| Compound | Symmetry | Method | Result | experiment |
|---|---|---|---|---|
| AgVO2(IO3)2 | Pccn | r2SCAN+D4 | lattice parameter a 10.683 Å; b lattice parameter 17.376 Å; length of lattice vector c 14.086 Å | - |
| MoSi2-type Hf2Cu | I4/mmm | revPBE | volume per atom 19.2 Å³ per atom | volume 18.64 Å³/atom (diffraction) |